DFT results

When CuFe (space group R-3m, No. 166) is calculated with EAM (force field), the lowest optical phonon at the zone centre (negative if imaginary) is 94.83 cm⁻¹.
When Ga2S2Se (space group Imm2, No. 44) is calculated with DFT (PBEsol), the lowest optical phonon at the zone centre (negative if imaginary) is 41.61 cm⁻¹.
When Li2MgGeO4 (space group C2/m, No. 12) is calculated with rigid-ion Morse (force field), the lowest optical phonon at the zone centre (negative if imaginary) is 193.3 cm⁻¹.
When TaPt2Si3 (space group Pmc2_1, No. 26) is calculated with PET-OMat-S (machine-learned potential), the lowest optical phonon at the zone centre (negative if imaginary) is 39.93 cm⁻¹.
When MoAsBr (space group R3m, No. 160) (at 0.5 GPa) is calculated with PBE+D3(BJ), the lowest optical phonon at the zone centre (negative if imaginary) is 145.4 cm⁻¹.
When InSbSe2Te (space group R3m, No. 160) (on the lattice of BiSbSe2Te) is calculated with PBE+D3(BJ), the lowest optical phonon at the zone centre (negative if imaginary) is 37.40 cm⁻¹.
When NiSi (space group Pmmn, No. 59) (+0.75% biaxial strain in the (001) plane) is calculated with DFT (PBE), the lowest optical phonon at the zone centre (negative if imaginary) is 170.8 cm⁻¹.
When RhCuAl4 (space group P4/mmm, No. 123) is calculated with PET-OMat-S (machine-learned potential), the lowest optical phonon at the zone centre (negative if imaginary) is 92.86 cm⁻¹.
We ran rVV10 on ZrHf2SSe5 (space group P3m1, No. 156) (+0.5% uniaxial strain along [0001]) and found that its lowest optical phonon at the zone centre (negative if imaginary) is 17.68 cm⁻¹.
When ordered Cd0.5Zn0.5S (space group P3m1, No. 156) is calculated with PET-OMAD-S (machine-learned potential), the lowest optical phonon at the zone centre (negative if imaginary) is 53.86 cm⁻¹.
We ran GFN1-xTB (tight binding) on a 2D sheet of WSe2 and found that its lowest optical phonon at the zone centre (negative if imaginary) is 154.1 cm⁻¹.
We ran SevenNet-0 (machine-learned potential) on Ti2NbAlC2 (space group P3m1, No. 156) and found that its lowest optical phonon at the zone centre (negative if imaginary) is 47.92 cm⁻¹.
We ran MACE-MPA-0+D3(BJ) (machine-learned potential) on O3-NaCrO2 (space group R-3m, No. 166) (-3% uniaxial strain along [1-100]) (remark: not the ground state) and found that its lowest optical phonon at the zone centre (negative if imaginary) is 184.3 cm⁻¹.
When Sc6Al2CN (space group Fm-3m, No. 225) is calculated with PET-OMat-S (machine-learned potential), the lowest optical phonon at the zone centre (negative if imaginary) is 109.2 cm⁻¹.
When LiSrHfBiO6 (space group F-43m, No. 216) is calculated with PET-OMAD-S+D3(BJ) (machine-learned potential), the lowest optical phonon at the zone centre (negative if imaginary) is -209.3 cm⁻¹.
When PbZr0.5Ti0.5O3 (alloy, P4mm) is measured, the refractive index is 2.54 (film, ellipsometry at 633 nm). When PbZr0.5Ti0.5O3 (perovskite, P4mm) is measured, the electronic permittivity is 5.64 (film, spectroscopic ellipsometry). We ran DFT (PBEsol) on Pb2ZrTiO6 (space group I4mm, No. 107) (-0.75% biaxial strain in the (001) plane) and found that its lowest optical phonon at the zone centre (negative if imaginary) is 15.29 cm⁻¹, its mean electronic relative permittivity is 6.812, its long-wavelength refractive index (mean over directions) is 2.610 and its birefringence (extraordinary less ordinary index) is -0.074.
When Ti4W2CN (space group P-3m1) is calculated with SevenNet-0 (machine-learned potential), the lowest optical phonon at the zone centre (negative if imaginary) is 40.75 cm⁻¹.
We ran DFT-LDA on Li2S (space group Fm-3m, No. 225) and found that its lowest optical phonon at the zone centre (negative if imaginary) is 355.7 cm⁻¹.
When PbSnO2Te (space group I4mm) is calculated with SevenNet-0 (machine-learned potential), the lowest optical phonon at the zone centre (negative if imaginary) is -44.51 cm⁻¹.
We ran SevenNet-l3i5 (machine-learned potential) on MnVAsP (space group P3m1, No. 156) and found that its lowest optical phonon at the zone centre (negative if imaginary) is 150.5 cm⁻¹.
We ran DFT (PBEsol) on TaAs (space group I4_1md, No. 109) and found that its lowest optical phonon at the zone centre (negative if imaginary) is 125.3 cm⁻¹.
When InAl2Sb3 (space group P3m1) (+1% uniaxial strain along [0001], other dimensions held) is calculated with DFT (PBEsol), the lowest optical phonon at the zone centre (negative if imaginary) is 36.49 cm⁻¹.
We ran PET-MAD-S 1.6 (machine-learned potential) on Sn2Hg3Se4Te (space group I4mm, No. 107) and found that its lowest optical phonon at the zone centre (negative if imaginary) is 19.53 cm⁻¹.
We ran rigid-ion Morse (force field) on SnSiO4 (space group P321) and found that its lowest optical phonon at the zone centre (negative if imaginary) is -49.28 cm⁻¹.